We ran AM05 on anti-NiAs-type chromium monohydride and found that its spin moment of chromium is 0.00 Bohr magnetons. When CrSb2 in Pnnm is calculated with r2SCANh, the unit-cell parameter a is 6.138 Å, the cell parameter along the b axis is 6.983 Å and the unit-cell parameter c is 3.297 Å. Experiment gives it a = 6.02 Å (γ oP6, on the paper's own axes). We ran B3LYP on orthorhombic Cu3SbSe3 in Pnma, no. 62 and found that its average volume per atom is 23 Å³ per atom. As measured, it has a volume of 20.70 Å³/atom (diffraction). When polydymite (trinickel tetrasulfide) is calculated with rVV10, the spin moment of nickel is 0.00 Bohr magnetons. We ran r²SCAN on rhombohedral lithium molybdate in R-3, no. 148 and found that its average volume per atom is 13 Å³ per atom. Measurements on it find a volume of 13.49 Å³/atom (150 K, diffraction). When RuO2 in P42/mnm is calculated with B3LYP, the spin moment of ruthenium is 1.05 Bohr magnetons. When full-Heusler Ni2HfSn in Fm-3m, no. 225 is calculated with r²SCAN, the unit-cell parameter a is 6.221 Å. Experimentally, it has a = 6.24 Å (diffraction). We ran r2SCAN+rVV10 on zircon-type ScPO4 in I41/amd (remark: without LO-TO splitting) and found that its top zone-centre optical mode is 1086 cm^-1. When rock-salt europium monoxide is calculated with revPBE+D3, the magnetic moment is 3.5 μB per atom. When it is measured, the saturation moment per atom is 3.5 μB (NaCl type, 0 K). We ran PBE+D3 on NiCr2O4 in Fd-3m (remark: D3 may have made this false) and found that its average volume per atom is 10 Å³ per atom. Measurements on NiCr2O4 (Fd-3m) find a volume of 10.24 Å³/atom (302 K, diffraction). When C14 zirconium dialuminide is calculated with SCAN, the unit-cell parameter a is 5.276 Å and the unit-cell parameter c is 8.742 Å. Experimentally, it has a = 5.282, c = 8.748 Å (Zn2Mg type). When monoclinic Cu6Sn5 in C2/c, no. 15 is calculated with vdW-DF-cx, the ΔEf is 0.0 eV per atom. As measured, Cu6Sn5 (C2/c) has a formation enthalpy of -77.4 kJ/mol, or -0.07293 eV/atom (η', 298 K). We ran PBEsol on cubic Laves phase GdPt2 and found that its unit-cell parameter a is 7.617 Å. Experimentally, it has a = 7.637 Å (MgCu2 type). When orthorhombic PdSe2 in Pbca is calculated with optB88-vdW, the average volume per atom is 22 Å³ per atom. In experiments on it, the volume is 21.20 Å³/atom (diffraction). We ran RPBE on orthorhombic lithium gallium selenide and found that its ΔEf is -0.9 eV per atom. We ran BEEF-vdW on K3GdF6 in P21/c and found that its unit-cell parameter a is 6.510 Å, its cell parameter along the b axis is 6.767 Å, its unit-cell parameter c is 11.265 Å and its unit-cell angle β is 124.31 °. In the lab, it shows a = 6.376, b = 6.592 Å (single crystal, single-crystal X-ray diffraction, on the paper's own axes). We ran DD-RSH-CAM with spin-orbit coupling on monoclinic Na2In2GeS6 in Cc, no. 9 (r2SCAN+rVV10 optimized structure) and found that its calculated band gap Eg is 4.3 eV. In the lab, Na2In2GeS6 (Cc) shows a band gap of 3.17 eV (powder, 298 K, UV-vis diffuse reflectance). We ran r²SCAN on orthorhombic NaSc(SeO3)2 in Pnma, no. 62 and found that its average volume per atom is 14 Å³ per atom. As measured, NaSc(SeO3)2 (Pnma) has a volume of 14.24 Å³/atom (298 K, diffraction). When orthorhombic bismuth oxyiodate in Pca21, no. 29 is calculated with BLYP, the average volume per atom is 17 Å³ per atom. In the lab, BiO(IO3) (Pca21) shows a volume of 14.96 Å³/atom (296 K, diffraction). When half-Heusler titanium cobalt antimonide in F-43m, no. 216 is calculated with OFR2, the shear modulus (isotropic average) is 82.9 GPa, the isotropic modulus of elasticity E is 211 GPa, the polycrystalline Poisson's ratio ν is 0.274, the elastic stiffness constant C11 is 287 GPa, the elastic stiffness constant C12 is 90.2 GPa and the elastic stiffness constant C13 is 90.2 GPa. Experimentally, it has a Young's modulus of 196 GPa (half-Heusler, polycrystal, PEM). When trigonal Sr5Nb4O15 in P-3c1, no. 165 is calculated with r2SCAN0, the low-frequency dielectric constant is 57. Experimentally, it has a static permittivity of 40 (polycrystal, 93% dense, microwave resonator). We ran optB88-vdW on Heusler LiPd2Ge in Fm-3m and found that its longitudinal acoustic velocity (vL) is 4.28 km/s, its transverse sound velocity is 1.78 km/s and its θD is 232 K. Experimentally, it has a Debye temperature of 244 K (from the heat capacity's T³ term, on a polycrystal). We ran PBE+D3 on 2H-molybdenum diselenide and found that its shear modulus (isotropic average) is 41.1 GPa, its isotropic modulus of elasticity E is 98.9 GPa, its polycrystalline Poisson's ratio ν is 0.201, its elastic stiffness constant C11 is 186 GPa, its elastic stiffness constant C12 is 41.0 GPa and its elastic stiffness constant C13 is 13.1 GPa. Measurements on it find a C11 of 191 GPa (single crystal, micro-Brillouin light scattering) and a C12 of 49 GPa (single crystal, micro-Brillouin light scattering). When VMoO5 in P4/n (on the r2SCAN+U+rVV10 structure) is calculated with r2SCANh, the calculated band gap Eg is 2.5 eV. When VMoO5 (P4/n) is measured, the band gap is 1.6 eV (photoacoustic spectroscopy).